DFT results

Formula; Space group; Method; Volume [Å³ per atom]; experimental value
monoclinic Ag2Cs2F6Pb; C2/m; DFT-r2SCAN; 21.2; -
hexagonal As3BaMo3; P63/m; DFT-r2SCAN; 23.0; -
hexagonal ordered Mg2PdGa0.5Al0.5; P-6m2; DFT-r2SCAN; 18.0; -
monoclinic CuF5Zn; P21/c; DFT-r2SCAN; 11.5; -
NaLiGe2Cl6; R3; r2SCAN+rVV10; 26.2; -
trigonal ILiMnO6; P312; DFT-r2SCAN; 11.1; -
(C2H10N2)(C4H2O4); P-1; r2SCAN+rVV10; 7.9; volume 8.17 Å³/atom (120 K, diffraction)
monoclinic CsFO3U; P21/m; DFT-r2SCAN; 19.1; -
tetragonal NS4Sc5; I4/m; DFT-r2SCAN; 16.5; -
tetragonal As2CaPdRh; I-4m2; DFT-r2SCAN; 18.5; -
triclinic GaNi4Rh; P-1; DFT-r2SCAN; 11.6; -
WPt9Zn2; P4/mmm; DFT-r2SCAN; 14.9; -
Sr2CaRh3O8; R3m; DFT-r2SCAN; 14.0; -
tetragonal AuBr6K2Mn; I4/m; r2SCAN+U+rVV10; 29.7; -
triclinic Pd13Se2; P-1; DFT-r2SCAN; 15.4; -
Ti2CSe; R3m; DFT-r2SCAN; 13.4; -
monoclinic CaLa2Se4; P2/m; r2SCAN+rVV10; 31.3; -
monoclinic CTe2Y6; P21/c; r2SCAN+rVV10; 26.5; -
monoclinic As2Ba2NNi2; C2/m; DFT-r2SCAN; 21.1; -
tetragonal NdOs2Si2; I4/mmm; DFT-r2SCAN; 17.4; -
cubic Ba2MgO6Ru; Fm-3m; DFT-r2SCAN; 13.1; -
monoclinic Ca4F2O7Si2; P21/c; DFT-r2SCAN; 13.5; volume 13.38 Å³/atom (diffraction)
cubic CuGaZn; F-43m; DFT-r2SCAN; 15.5; -
HfGa2Al; P4/mmm; DFT-r2SCAN; 16.7; -